First-principles data

Task: estimate the HSE06 result for the (100) surface of TaCo3 [I4/mmm] (5.4 Å film).
Answer: work function φ 4.1 eV

Task: estimate the HISS+SOC result for the (110) face of MgY2Au [#123] (5.2 Å film).
Answer: work function φ 3.4 eV

Task: estimate the HSE06 result for the (101) face of Ti3Mo2Zn [#123] (12.0 Å film).
Answer: work function φ 3.3 eV

Q: What does r2SCAN+D3(BJ) give for the (10-10) surface of In2AlN3 [P-3m1] (10.9 Å film)?
A: The work function φ is 5.1 eV.

Q: What does WC give for the (110) face of CoNi5Cu4 [#123] (7.0 Å film)?
A: The work function φ is 4.6 eV.

Task: estimate the r2SCAN result for the (010) face of CuNi3Sn2Sb [#8] (9.9 Å film).
Answer: work function φ 4.6 eV

Q: What does HSE06 give for the (10-11) face of Sc4IrCo2 [#166] (11.2 Å film)?
A: The work function φ is 2.9 eV.

Q: What does HSE06 give for the (111) face of Ir6Al2B [#225] (18.1 Å film)?
A: The work function φ is 5.3 eV.

Task: estimate the r2SCAN+D3(BJ)-ATM result for the (110) surface of Sr2Pd3 [Cmce] (9.7 Å film).
Answer: work function φ 3.1 eV

Q: What does PBEsol give for a (100)-cut slab of BaRuIrAs2 (about 8 Å thick, with Rh for the outermost Ru)?
A: The work function φ is 4.0 eV.

Task: estimate the r2SCAN+SOC result for the (110) face of TaMo2 [#123] (4.5 Å film).
Answer: work function φ 4.5 eV

Q: What does MS-PBEl give for a (010) film of Sc4FeGa (about 12 Å thick (on the ordered crystal's own axes), with Hf for the outermost Sc)?
A: The work function φ is 3.5 eV.

Q: What does LDA give for the (11-20) surface of LaAu2ZnAl2 [P-3m1] (8.8 Å film)?
A: The work function φ is 4.2 eV.

Task: estimate the r2SCAN+rVV10 result for the (010) face of Ti4CoAl3 [#8] (7.5 Å film).
Answer: work function φ 3.7 eV

Experiment gives TiPt3 (Pm-3m) a work function of 5.02 eV (single crystal, (111) face, ultraviolet photoelectron spectroscopy).
Q: What does vdW-DF3-opt1 give for the (0001) surface of D024 TiPt3 [P63/mmc] (15.7 Å film)?
A: The work function φ is 5.5 eV.

Task: estimate the HSE06 result for the (10-10) face of TiCu3Al2 [#194] (10.6 Å film).
Answer: work function φ 4.3 eV